First-principles data

[rVV10] AlB3N4 [C2/m], under biaxial strain of +0.5% in the (001) plane: energy relative to the unstrained cell = 0.723 meV/atom, mean in-plane stress, positive in tension = 2.396 GPa
[WC] zinc-blende CdO: formation energy = -1.06 eV per atom [expt.: CdO (monteponite, Fm-3m): formation enthalpy -61.7 kcal/mol (298 K)]
[PBE0] KNaCl2 [P-3m1]: computed band gap = 7.00 eV
[r2SCAN] Mg2Pt [P6222], under biaxial strain of -2% in the (10-10) plane: density of states within about 0.4 eV of the Fermi level = 0.321 states/eV per atom, energy relative to the unstrained cell = 8.092 meV/atom, mean in-plane stress, positive in tension = -3.604 GPa
[HSE06@PBE] Y2InGa3N6 [P31m], under biaxial strain of -1% in the (0001) plane: computed smallest direct gap = 2.528 eV
[PBEsol] wurtzite AlP [P63mc], under biaxial strain of +2% in the (0001) plane: strain normal to the (0001) plane = -1.020 %
[r2SCAN+D3(BJ)] RbNa3O2 [P6/mmm] (remark: doubtful: the gap is so narrow that the bands may be inverted): mean electron effective mass = 0.19 electron masses
[SevenNet-0 (machine-learned potential)] MgZnAl4O8 [F-43m]: bulk modulus = 181 GPa
[HSE06@PBE] Na2TaNbO6 [Amm2]: computed band gap = 4.11 eV
[PBE] AuNaTe4 [P2/c]: volume = 34.0 Å³ per atom
[MACE-MPA-0 (machine-learned potential)] LuNiC2 [Amm2]: formation energy = -0.42 eV per atom
[PBE] TiV2NbO8 [C2/m]: bulk modulus = 207 GPa
[PBE] LaLuTa2O8 [C2], under biaxial strain of -3.6% in the (100) plane: mean electron effective mass = 1.25 electron masses
[PBEsol] B1 InN: volume = 12.6 Å³ per atom [expt.: InN (P63mc): volume 15.39 Å³/atom (diffraction)]
[PBE] InGa3Al2N6 [Cm], uniaxial [010] strain of -1%: volume = 12.0 Å³ per atom
[PBE] CoCu2 [Fm-3m]: volume = 14.1 Å³ per atom
[PBE+U] K2CoV2O7 [P-421m]: net magnetic moment = 0.25 μB per atom
[WC] sulvanite-type Cu3TaS4 [P-43m]: mean electron effective mass = 1.24 electron masses
[revTPSS] Al2B3N4P [Imm2], +2.25% shear deformation between [001] and [100]: mean electron effective mass = 0.50 electron masses
[PBEsol] Hf3SnO8 [P-4m2]: computed smallest direct gap = 2.408 eV
[HSE06] In2AlAs2Sb [Imm2], (010)-plane biaxial strain: +2.4%, cell clamped out of plane: computed smallest direct gap = 0.599 eV
[PW91] TaNbC2 [R-3m], +2.25% uniaxial strain along [0001], other dimensions held: density of states within about 0.2 eV of the Fermi level = 0.345 states/eV per atom, mean Fermi velocity = 7.364 10⁵ m/s
[HSE06@PBE] SiGe [Pm], -1.6% uniaxial strain along [010]: computed band gap = 0.69 eV [expt.: Si0.5Ge0.5 (alloy, amorphous): optical gap 1.45 eV (film, hydrogenated a-Si,Ge:H, about 50 at.% Ge, glow discharge, Tauc plot)]
[PET-OMat-S (machine-learned potential)] GdAgPb [P63/mmc]: shear modulus (Hill average) = 29.17 GPa, Young's modulus (Hill average) = 74.64 GPa, elastic constant C11 = 113.9 GPa, elastic constant C12 = 43.70 GPa, elastic constant C13 = 41.80 GPa, elastic constant C33 = 57.35 GPa
[LDA] CoPtNi [Imm2]: net magnetic moment = 0.90 μB per atom
[PBE] Hf3Ni2Si3 [Cmcm], under biaxial strain of +2% in the (001) plane: density of states within about 0.4 eV of the Fermi level = 0.480 states/eV per atom, energy relative to the unstrained cell = 11.71 meV/atom, mean in-plane stress, positive in tension = 6.114 GPa
[MACE-MPA-0 (machine-learned potential)] CaSrSn2O6 [Pmm2]: lowest optical phonon at the zone centre (negative if imaginary) = 58.31 cm⁻¹
[MACE-MPA-0 (machine-learned potential)] cuprite Cu2O, under biaxial strain of -1.2% in the (001) plane: volume = 13.1 Å³ per atom [expt.: unstrained Cu2O (Pn-3m): volume 12.97 Å³/atom (diffraction)]
[PBEsol] Y2Sc2InN5 [I4/mmm], under biaxial strain of -2.4% in the (001) plane: strain normal to the (001) plane = 1.554 %
[PBE] Ga2AsBi [P-4m2]: computed band gap = 0.00 eV
[PBEsol] Ag5InSbO6 [P312]: volume = 13.9 Å³ per atom
[PBEsol] ScBiTi2O6 [P4/mmm]: density of states within about 0.2 eV of the Fermi level = 0.780 states/eV per atom, spin polarisation near the Fermi level = 13.55 %, largest spin moment on one atom = 0.153 μB